Simulation summary

| Formula | Space group | Case | Functional | Remark | Result | experimental value |
|---|---|---|---|---|---|---|
| MoSe2 | - | ultrathin sheet, keeping the MoS2 lattice | DFT-PBE | without LO-TO splitting | highest phonon wavenumber at q = 0 (without LO–TO splitting) 350 1/cm | - |
| Ag | Fm-3m | - | rVV10 | - | Fermi velocity averaged over the Fermi surface 13.85 10⁵ m/s; G_VRH 26.78 GPa; Young's modulus (Voigt–Reuss–Hill average) 73.30 GPa; C11 111.9 GPa; C12 83.62 GPa; C44 40.97 GPa | shear modulus 27 GPa (approximate), Young's modulus 82.7 GPa (293 K, isotropic aggregate), C11 120 GPa (fcc, single crystal, 298 K), C12 93 GPa (single crystal, 300 K), C44 45.4 GPa (fcc, single crystal, 298 K, adiabatic) |
| WMoCo3Ru3 | P-6m2 | at 10 GPa | DFT-PBE | - | electronic DOS in a window of about ±0.2 eV centered on the Fermi energy 0.772 states/eV per atom | - |
| rock-salt ZrN | Fm-3m | +1.5% biaxial strain in the (001) plane | RPBE | - | cell volume per atom 12.6 Å³ per atom | unstrained ZrN (Fm-3m): volume 11.99 Å³/atom (diffraction) |
| rhombohedral BiBa2SbO6 | - | (10-10) plane strained biaxially by +1.6% | WC | - | cell volume per atom 16.1 Å³ per atom | unstrained BiBa2SbO6 (R-3): volume 15.66 Å³/atom (diffraction) |
| anti-Ruddlesden-Popper Ba4Sb2O | I4/mmm | +3% uniaxial strain along [110] | DFT-PBE | - | cell volume per atom 37.3 Å³ per atom | unstrained Ba4Sb2O (I4/mmm): volume 33.55 Å³/atom (diffraction) |
| Hg4SnSeTe4 | R3m | - | PET-OMAD-S (machine-learned potential) | - | formation energy -0.13 eV per atom | - |
| TiZrBa2O6 | Fm-3m | ε = +1.5% along [110], all other strain components zero | rigid-ion Morse (force field) | - | minimum optical phonon frequency ω_min at the Γ point (imaginary modes negative) 115.5 1/cm | - |
| Ge5SiN8 | F-43m | - | HSE06@PBE | - | theoretical bandgap 3.17 eV | - |
| NaLiI6O16 | P-4 | +1.6% biaxial strain in the (100) plane, other dimensions held | PET-OMat-S (machine-learned potential) | doubtful: the cells may differ in a second way, such as a distortion that only some of them made, so their differences needn't come from the stated change | E(ε) − E(0) -0.699 meV/atom; mean biaxial stress (tension positive) 0.360 GPa | - |
| SnGeTe2 | Pmc21 | - | rVV10 | - | cell volume per atom 32.0 Å³ per atom | - |
| Bi2FeAlO6 | R3 | +2% biaxial strain in the (0001) plane | PET-OMat-S (machine-learned potential) | not the ground state | E(ε) − E(0) 9.771 meV/atom; mean biaxial stress (tension positive) 6.198 GPa | - |
| AgW | Cmmm | - | DFT (LDA) | doubtful | electronic DOS in a window of about ±0.2 eV centered on the Fermi energy 0.629 states/eV per atom; Fermi velocity averaged over the Fermi surface 5.817 10⁵ m/s | - |
| Pb2ZrTiO6 | P4mm | - | AM05 | doubtful: it includes the strain energy of another functional's geometry | formation energy -2.54 eV per atom | - |
| willemite-II Si3N4 | - | - | PW91 | - | theoretical bandgap 4.04 eV | Si3N4 (amorphous): band gap 5.0 eV (approximate value) |
| Re3Mn3Pt2 | P-6m2 | - | PET-OMat-S (machine-learned potential) | - | G_VRH 118.9 GPa; Young's modulus (Voigt–Reuss–Hill average) 310.2 GPa; C11 397.9 GPa; C12 195.4 GPa; C13 177.4 GPa; C33 492.4 GPa | - |
| Cu2InGaSe4 | Ama2 | - | DFT-PBE | - | ΔE vs. I-4 order 32.82 meV/atom | - |
| B2NP | Cm | - | DFT-PBEsol | - | unit-cell edge length a 10.72 Å; length of lattice vector b 2.874 Å; c-axis lattice parameter 6.958 Å; calculated density 3.220 g/cm3; average nearest-neighbor distance ⟨d_NN⟩ 1.688 Å; conventional unit-cell parameter β 106.1 deg | - |
| Hf2TaZrN4 | R-3m | keeping the ZrTaNb2N4 lattice | DFT-PBEsol | - | electronic DOS in a window of about ±0.2 eV centered on the Fermi energy 0.337 states/eV per atom | - |
| RuCoAl2 | P21 | +1.5% biaxial strain in the (100) plane | DFT-PBEsol | - | electronic DOS in a window of about ±0.2 eV centered on the Fermi energy 0.800 states/eV per atom | - |
| beta-Co | - | [110] axis strained uniaxially by -0.5% | EAM (force field) | - | cell volume per atom 11.3 Å³ per atom | unstrained Co (Fm-3m): volume 11.13 Å³/atom (291 K, diffraction) |
| GeZrO3 | Pm-3m | - | DFT-PBEsol | - | minimum optical phonon frequency ω_min at the Γ point (imaginary modes negative) -240.0 1/cm | - |
| Re3Mn3In2C2 | P4mm | - | DFT-PBEsol | not the ground state | total magnetic moment per atom 0.65 μB per atom | - |
| VNb4N5 | C2/m | - | PET-OMat-S (machine-learned potential) | not the ground state | G_VRH 106.2 GPa; Young's modulus (Voigt–Reuss–Hill average) 281.4 GPa; polycrystalline Poisson's ratio ν (Hill average) 0.325; isotropic aggregate V_P 7.307 km s⁻¹; transverse elastic wave velocity in the polycrystal 3.719 km s⁻¹; θ_D from the mean sound velocity 563.8 K | - |
| PtS2 | P-3m1 | (0001) plane strained biaxially by +1% | rVV10 | - | theoretical bandgap 0.36 eV | unstrained PtS2 (P-3m1): band gap 0.7 eV (powder, quoted from Hulliger) |
| WV6Mg4O16 | I-43m | - | PBE+U | - | formation energy -2.47 eV per atom | - |
| SnZnN2 | R-3m | keeping the ZnGeN2 lattice | MACE-MPA-0 (machine-learned potential) | - | C44 78.46 GPa; polycrystalline Poisson's ratio ν (Hill average) 0.347; isotropic aggregate V_P 7.334 km s⁻¹; transverse elastic wave velocity in the polycrystal 3.548 km s⁻¹; θ_D from the mean sound velocity 549.4 K | - |
| Ni4PdPtFe2 | Pmmm | - | EAM (force field) | - | G_VRH 52.28 GPa; Young's modulus (Voigt–Reuss–Hill average) 142.0 GPa | - |
| Al2GaInO6 | R3 | +2.4% equibiaxial strain in (0001), other strain components zero | PBE0@PBE | - | theoretical bandgap 4.86 eV | - |
| CaBaF4 | R-3m | keeping the SrCaF4 lattice | DFT-PBE | doubtful | CBM effective mass 0.53 m₀ | - |
| BiCdBaF | P4/nmm | [001] axis strained uniaxially by -1% | PET-MAD-S 1.6 (machine-learned potential) | - | minimum optical phonon frequency ω_min at the Γ point (imaginary modes negative) 34.20 1/cm | - |
| Ti4CuLiS8 | F-43m | - | DFT-PBE | - | cell volume per atom 18.3 Å³ per atom | - |